DFT results

MnNaO2 (Pmmn) | r2SCAN+rVV10 | largest atomic magnetic moment: 3.21 Bohr magnetons | saturation magnetisation μ_0M_s: 0.00 T | energy gain of the FM state over the most stable alternative spin configuration: -71 meV per magnetic atom; vs experimental value: MnNaO2 (C2/m): ordered moment 2.92 μB (for Mn, neutron powder diffraction)